Simulation summary

Formula & Symmetry & System & measured & Functional & Remark & Result \\
\hline
Ta$_{2}$Mo$_{3}$C$_{2}$N$_{3}$ & P3m1 & - & - & r2SCAN & - & lattice parameter a 2.921 Å; lattice constant c 14.22 Å; crystal density 11.31 g/cc; ⟨d$_{NN}$⟩ 2.184 Å \\
Ta$_{2}$Mo$_{2}$CN$_{3}$ & Pmm2 & - & - & r2SCAN & - & lattice parameter a 2.921 Å; unit cell dimension b 5.758 Å; lattice constant c 4.994 Å; crystal density 12.01 g/cc; ⟨d$_{NN}$⟩ 2.198 Å \\
silyl chloride (SiH$_{3}$Cl) & Cmc2$_{1}$ & at 4 GPa & - & HSE06+D3 & - & lattice parameter a 6.406 Å; unit cell dimension b 5.104 Å; lattice constant c 7.724 Å; crystal density 1.751 g/cc; ⟨d$_{NN}$⟩ 1.585 Å \\
LiCuGa$_{2}$Se$_{4}$ & I-42m & - & - & HSE06 & - & lattice parameter a 5.545 Å; lattice constant c 11.72 Å; crystal density 4.846 g/cc; ⟨d$_{NN}$⟩ 2.441 Å; shortest bond length from Li to its first coordination sphere 2.483 Å; d$_{max}$ from Li to its first coordination shell 2.483 Å \\
InAl$_{3}$N$_{4}$ & Pm & - & - & r2SCAN & - & lattice parameter a 5.189 Å; unit cell dimension b 3.195 Å; lattice constant c 5.591 Å; crystal density 4.511 g/cc; ⟨d$_{NN}$⟩ 1.911 Å; lattice angle β of the conventional cell 90.31 degrees \\
MgBi2HfO6 & R3 & - & - & r2SCAN & - & lattice parameter a 5.723 Å; lattice constant c 14.33 Å; crystal density 8.783 g/cc; ⟨d$_{NN}$⟩ 2.089 Å \\
ScGaAl$_{2}$N$_{4}$ & Pm & -0.5% biaxial strain in the (100) plane & - & r2SCAN & - & lattice parameter a 5.101 Å; unit cell dimension b 3.207 Å; lattice constant c 5.636 Å; crystal density 4.046 g/cc; ⟨d$_{NN}$⟩ 1.910 Å; shortest bond length from N to its first coordination sphere 1.845 Å \\
Ga$_{5}$P$_{4}$Sb & Imm2 & +1% biaxial strain in the (100) plane & - & HSE06 & - & lattice parameter a 3.935 Å; unit cell dimension b 20.00 Å; lattice constant c 5.647 Å; crystal density 4.442 g/cc; ⟨d$_{NN}$⟩ 2.407 Å; shortest bond length from Sb to its first coordination sphere 2.574 Å \\
InAlPAs & R3m & -1% biaxial strain in the (0001) plane & - & r2SCAN & - & lattice parameter a 4.055 Å; lattice constant c 20.13 Å; crystal density 4.306 g/cc; ⟨d$_{NN}$⟩ 2.424 Å; shortest bond length from In to its first coordination sphere 2.518 Å; d$_{max}$ from In to its first coordination shell 2.637 Å \\
palladium diantimonide (PdSb$_{2}$) & Pnnm & - & PdSb2 (pyrite, Pa-3): density = 8.625 g/cm³ (298 K) & r2SCAN & - & lattice parameter a 5.357 Å; unit cell dimension b 6.580 Å; lattice constant c 4.073 Å; crystal density 8.094 g/cc; ⟨d$_{NN}$⟩ 2.662 Å; shortest bond length from Sb to its first coordination sphere 2.662 Å \\
caesium lead bromide (CsPbBr$_{3}$) & R-3c & -1.5% biaxial strain in the (0001) plane & unstrained CsPbBr3 (orthorhombic, Pnma): density = 4.87 g/cm³ (300 K) & HSE06 & - & lattice parameter a 8.329 Å; lattice constant c 20.55 Å; crystal density 4.679 g/cc; ⟨d$_{NN}$⟩ 3.128 Å; shortest bond length from Pb to its first coordination sphere 2.995 Å; d$_{max}$ from Pb to its first coordination shell 2.995 Å \\
Ag$_{3}$As$_{11}$ & Cm & - & - & HSE06 & - & lattice parameter a 14.20 Å; unit cell dimension b 8.165 Å; lattice constant c 7.057 Å; crystal density 5.391 g/cc; ⟨d$_{NN}$⟩ 2.469 Å; lattice angle β of the conventional cell 120.2 degrees \\
Ga$_{2}$InNSbAs & Cm & - & - & r2SCAN & - & lattice parameter a 6.837 Å; unit cell dimension b 11.74 Å; lattice constant c 3.979 Å; crystal density 5.944 g/cc; ⟨d$_{NN}$⟩ 2.198 Å; average distance between Sb and its 4 nearest neighbours 2.660 Å \\
3R-niobium(IV) selenide & R3m & - & a = 3.459 Å (3R); NbSe2 (P63/mmc): density = 6.3 g/cm³ & r²SCAN+D3(BJ) & - & lattice parameter a 3.456 Å; crystal density 6.307 g/cc; ⟨d$_{NN}$⟩ 2.597 Å; average distance between Nb and its 6 nearest neighbours 2.598 Å \\
SrMg$_{2}$N$_{2}$ & P-3m1 & +0.75% uniaxial strain along [1-100] & unstrained SrMg2N2 (P-3m1): a = 3.622, c = 6.359 Å & r2SCAN & - & lattice parameter a 3.629 Å; lattice constant c 6.338 Å; crystal density 3.790 g/cc; ⟨d$_{NN}$⟩ 2.278 Å; shortest bond length from N to its first coordination sphere 2.162 Å; d$_{max}$ from N to its first coordination shell 2.212 Å \\
SrMg$_{2}$As$_{2}$ & P-3m1 & +1.5% uniaxial strain along [0001] & - & PBEsol & - & lattice parameter a 4.387 Å; lattice constant c 7.453 Å; crystal density 3.825 g/cc; ⟨d$_{NN}$⟩ 2.770 Å; shortest bond length from As to its first coordination sphere 2.665 Å; d$_{max}$ from As to its first coordination shell 2.740 Å \\
Hg2Mg2Se3Te & P-4m2 & - & - & HSE06 & - & lattice parameter a 4.390 Å; lattice constant c 12.14 Å; crystal density 5.781 g/cc; ⟨d$_{NN}$⟩ 2.644 Å; shortest bond length from Hg to its first coordination sphere 2.689 Å; d$_{max}$ from Hg to its first coordination shell 2.802 Å \\
Li$_{2}$RhO$_{2}$F & P-3m1 & - & - & r2SCAN & - & lattice parameter a 3.001 Å; lattice constant c 6.997 Å; crystal density 5.106 g/cc; ⟨d$_{NN}$⟩ 2.058 Å \\
GdAgO2 & R-3m & - & - & PBEsol & - & lattice parameter a 3.563 Å; lattice constant c 18.36 Å; crystal density 7.331 g/cc; ⟨d$_{NN}$⟩ 2.096 Å \\
Fe$_{2}$Co & P-3m1 & -3% biaxial strain in the (0001) plane & - & r2SCAN & - & lattice parameter a 3.889 Å; lattice constant c 5.019 Å; crystal density 8.620 g/cc; ⟨d$_{NN}$⟩ 2.395 Å; shortest bond length from Fe to its first coordination sphere 2.395 Å; d$_{max}$ from Fe to its first coordination shell 2.514 Å \\
Ta$_{2}$MoSe$_{4}$Te$_{2}$ & P3m1 & -3.6% uniaxial strain along [11-20] & - & rVV10 & - & lattice parameter a 3.522 Å; lattice constant c 20.78 Å; crystal density 7.848 g/cc; ⟨d$_{NN}$⟩ 2.660 Å; shortest bond length from Ta to its first coordination sphere 2.618 Å; d$_{max}$ from Ta to its first coordination shell 2.654 Å \\
Ge5SnS5Te & P3m1 & - & - & rVV10 & doubtful & lattice parameter a 3.842 Å \\
Nb$_{2}$Ag & C2/m & - & - & r2SCAN & - & lattice parameter a 4.356 Å; unit cell dimension b 3.442 Å; lattice constant c 7.382 Å; crystal density 9.221 g/cc; ⟨d$_{NN}$⟩ 2.776 Å; average distance between Ag and its 12 nearest neighbours 2.982 Å \\
Mg$_{2}$Rh$_{3}$In & Cmmm & -1.5% uniaxial strain along [100] & - & r2SCAN & - & lattice parameter a 4.351 Å; unit cell dimension b 13.27 Å; lattice constant c 3.166 Å; crystal density 8.576 g/cc; ⟨d$_{NN}$⟩ 2.690 Å; shortest bond length from Rh to its first coordination sphere 2.690 Å \\
SrOBr & C2/m & at 3 GPa & - & r²SCAN+D3(BJ) & - & lattice parameter a 6.058 Å; unit cell dimension b 5.254 Å; lattice constant c 7.857 Å; crystal density 4.875 g/cc; ⟨d$_{NN}$⟩ 2.297 Å; shortest bond length from Br to its first coordination sphere 2.956 Å \\
HfZrTi2N2 & Pm & - & - & r2SCAN & - & lattice parameter a 5.136 Å; unit cell dimension b 3.153 Å; lattice constant c 5.196 Å; crystal density 7.765 g/cc; ⟨d$_{NN}$⟩ 2.139 Å; lattice angle β of the conventional cell 90.59 degrees \\
GaAlP2 & P-4m2 & at 1.5 GPa & - & r2SCAN & - & lattice parameter a 3.844 Å; lattice constant c 5.427 Å; crystal density 3.286 g/cc; ⟨d$_{NN}$⟩ 2.352 Å; shortest bond length from Ga to its first coordination sphere 2.354 Å; d$_{max}$ from Ga to its first coordination shell 2.354 Å \\
trigermanium tetranitride (Ge$_{3}$N$_{4}$) & P31c & +2.4% biaxial strain in the (11-20) plane & unstrained Ge3N4 (P31c): a = 8.202, c = 5.941 Å (powder); unstrained Ge3N4 (α, P31c): density = 5.25 g/cm³ & r2SCAN & - & lattice parameter a 8.329 Å; lattice constant c 6.082 Å; crystal density 5.084 g/cc; ⟨d$_{NN}$⟩ 1.846 Å; shortest bond length from N to its first coordination sphere 1.837 Å; d$_{max}$ from N to its first coordination shell 1.874 Å \\
Ga$_{3}$VO$_{7}$ & R3m & - & - & r2SCAN & - & lattice parameter a 8.073 Å; lattice constant c 6.941 Å; crystal density 4.731 g/cc; ⟨d$_{NN}$⟩ 1.795 Å; shortest bond length from Ga to its first coordination sphere 1.856 Å; d$_{max}$ from Ga to its first coordination shell 2.031 Å \\
In4Sn & C2/m & - & - & r2SCAN & - & lattice parameter a 5.587 Å; unit cell dimension b 3.490 Å; lattice constant c 13.59 Å; crystal density 7.244 g/cc; ⟨d$_{NN}$⟩ 3.260 Å; lattice angle β of the conventional cell 90.52 degrees \\
HgPbSe$_{2}$ & P-4m2 & +2% biaxial strain in the (110) plane & - & HSE06 & - & lattice parameter a 4.539 Å; lattice constant c 6.755 Å; crystal density 6.760 g/cc; ⟨d$_{NN}$⟩ 2.771 Å; shortest bond length from Se to its first coordination sphere 2.707 Å; d$_{max}$ from Se to its first coordination shell 2.961 Å \\
Al$_{3}$InAs$_{4}$ & P-43m & - & - & r2SCAN & - & lattice parameter a 5.780 Å; crystal density 4.261 g/cc; ⟨d$_{NN}$⟩ 2.487 Å; shortest bond length from Al to its first coordination sphere 2.470 Å; d$_{max}$ from Al to its first coordination shell 2.470 Å \\